DFT results

| compound | symmetry | case | functional | remark | result | expt. |
|---|---|---|---|---|---|---|
| C12H10Cl2HgN2O4 | P-1 | -3% biaxial strain in the (001) plane | PET-OMat-S+D3(BJ) (machine-learned potential) | - | ΔE vs. the undeformed cell 1.437 meV/atom; mean in-plane stress (negative in compression) -0.703 GPa | - |
| CeSn | Cmcm | fixed CeGa cell | PBEsol | - | average Fermi velocity 0.774 10⁵ m/s; spin polarisation in the vicinity of the Fermi level 49.14 %; largest atomic spin magnetic moment 0.335 μB | - |
| MgSn2Bi2 | Cmc21 | - | r2SCAN-L | - | N(E) within ~0.2 eV of E_F 0.416 states/eV per atom | - |
| C10H12Br2CuN4O2 | P-1 | at 4 GPa | r2SCAN+D3(BJ) | doubtful: two programs disagree under rVV10 | a 3.574 Å; shortest Cu–X distance (X in the first shell) 1.995 Å; first-shell Cu bond distance (max.) 1.995 Å | C10H12Br2CuN4O2 (P-1): a = 3.926, b = 7.471, c = 11.568 Å (single crystal, 123 K, single-crystal X-ray diffraction, on the paper's own axes) |
| Li2InNiF8 | Cmmm | under 9 GPa | HSE12 | - | net magnetic moment μ 0.08 Bohr magnetons per atom | - |
| Fr2TeCl6 | Fm-3m | +0.8% biaxial strain in the (110) plane | HSE06 | - | theoretical minimum direct energy gap 3.744 eV; median photon energy hν for optical transitions 8.981 eV | - |
| Pt3Au2Ga2 | R-3m | - | PBEsol | - | Θ_D (elastic) 175.0 K | - |
| Mg3Zn2S2Te3 | Imm2 | - | LDA | - | V/N 26.4 Å^3/atom | - |
| K2Al2S3Te | C2 | on the lattice of Ag2Al2S3Te | N12-SX | - | electron effective mass m* 0.53 mₑ | - |
| SrLaScO4 | I4mm | - | TPSS | - | V/N 14.8 Å^3/atom | - |
| Zr4Co3NiSi4 | I-42m | - | PBEsol | - | theoretical energy gap 0.00 eV | - |
| Ru2PtPdNi4 | Pmm2 | (010) biaxial strain, ε_∥ = +2%, ε_⊥ = 0 | r2SCAN | - | N(E) within ~0.2 eV of E_F 1.750 states/eV per atom; ΔE vs. the undeformed cell 15.45 meV/atom; mean in-plane stress (negative in compression) 9.573 GPa | - |
| ZrSi3C2Ge2 | P-4m2 | - | HSE06 | - | theoretical energy gap 0.00 eV | - |
| BaPtAl2 | Cmcm | - | PET-OMat-S (machine-learned potential) | without LO-TO splitting | highest phonon wavenumber at q = 0 (without LO–TO splitting) 319 1/cm | - |
| KFeSe2 | C2/c | (001) biaxial strain, ε_∥ = +1.5%, ε_⊥ = 0 | r2SCAN | - | theoretical energy gap 1.08 eV | - |
| SiS | Cmc2_1 | +1.5% [100] uniaxial strain | HSE06+D3(BJ) | doubtful: the cells may differ in a second way, such as a distortion that only some of them made, so their differences needn't come from the stated change | theoretical energy gap 0.63 eV | - |
| Ni2GeSe4 | Fd-3m | - | PBEsol+SOC | - | theoretical energy gap 0.00 eV | - |
| RhPt8 | I4/mmm | - | r2SCAN+SOC | - | N(E) within ~0.2 eV of E_F 1.654 states/eV per atom | - |
| La2Pd2Sn | P4/mbm | - | PBEsol | - | lowest zone-center optical phonon frequency (negative if imaginary) 49.79 1/cm | - |
| TiCo7 | Fm-3m | - | MEAM (force field) | - | V/N 11.5 Å^3/atom | - |
| ZnInPSe | R3m | - | MACE-MPA-0+D3(BJ) (machine-learned potential) | - | lowest zone-center optical phonon frequency (negative if imaginary) 47.83 1/cm | - |
| Y4CoCuS2 | Amm2 | +1.5% biaxial strain in the (001) plane | PBEsol+DMFT | - | long-time d-shell moment in the paramagnet (maximum over sites) 0.298 μB; largest instantaneous d-shell moment m_inst 1.472 μB; quasiparticle mass enhancement factor m*/m_b 1.159 | - |
| Ag4Tl4S6TeSe | P1 | +1.2% [001] uniaxial strain | HSE06 | - | theoretical energy gap 0.26 eV | - |
| LaAu4Ag | F-43m | - | PET-OMat-S (machine-learned potential) | - | lowest zone-center optical phonon frequency (negative if imaginary) 38.26 1/cm | - |